First-principles data

[SG4] Ca₆NiPd₂In₃ (space group Cmmm): mean density of states in a window of roughly ±0.4 eV centred on E_F = 0.562 states/eV per atom, alloy formation enthalpy from the P4/mmm parent compounds Ca₂PdIn and Ca₂NiIn = 2.015 meV atom⁻¹
[r2SCAN+SOC] AgTaWMo (space group Cmm2): atomic volume = 17 A^3/atom
[DFT (r2SCAN)] Hf₄AuSiC₂ (space group P-6m2), at the lattice parameters of Ta₄AuSiC₂: ρ(300 K) = 32 μΩ-cm
[PET-OMAD-S (machine-learned potential)] HfZr₂Pt₃Sn₃ (space group Amm2): K_0 = 150 GPa
[rev-vdW-DF2] NaCl-type NaH: atomic volume = 14 A^3/atom; vs observed: volume 14.53 Å³/atom (diffraction)
[DFT (LDA)] Pb₂Sn₂SeS₂Te (space group Cm) (remark: doubtful: it includes the strain energy of another functional's geometry): alloy formation enthalpy from the Cm parent compounds Pb₂Sn₂S₃Te and Pb₂Sn₂Se₃Te = -1.483 meV atom⁻¹
[DFT (r2SCAN)] Sc₂AlF₉ (space group P-3m1), -2.4% biaxial strain parallel to (0001): lattice strain Δd/d_0 of the (0001) planes = 3.047 %
[GW (G₀W₀@HSE06)] SnSi₂ (space group C2/m): computed direct gap E_g,dir = 1.166 eV
[TASK] Ge₃Si₅ (space group P-4m2): computed band gap = 1.0 eV
[DFT (r2SCAN)] 33R-SiC: computed direct gap E_g,dir = 3.537 eV; vs observed: SiC (3C, F-43m): smallest direct gap 6.0 eV (298 K)
[SOGGA] AgCu₂Sn₂ (space group P-6m2): atomic volume = 19 A^3/atom
[DFT (r2SCAN)] MnRh₂Ti (space group Fm-3m): mean density of states in a window of roughly ±0.2 eV centred on E_F = 0.315 states/eV per atom, mean Fermi speed = 3.636 10⁵ m/s, near-E_F spin polarization = 18.97 %, largest local magnetic moment (spin contribution) = 4.074 Bohr magnetons
[MACE-MPA-0 (machine-learned potential)] Pt₃S₂ (space group R32): lowest optical phonon frequency at Γ (imaginary shown as negative) = 63.77 cm^-1
[hybrid DFT (HSE06)] HfMo₂SiC₄ (space group P3m1): lowest optical phonon frequency at Γ (imaginary shown as negative) = 70.84 cm^-1
[LDA (VWN)] CuAu-ordered AlGaN₂ (space group P-4m2) (remark: doubtful: it includes the strain energy of another functional's geometry): alloy formation enthalpy from the F-43m parent compounds AlN and GaN = 0.368 meV atom⁻¹
[PET-OMat-S (machine-learned potential)] LaRu₂P₂ (space group I4/mmm) (remark: without LO-TO splitting): highest optical phonon frequency at Γ = 373 cm^-1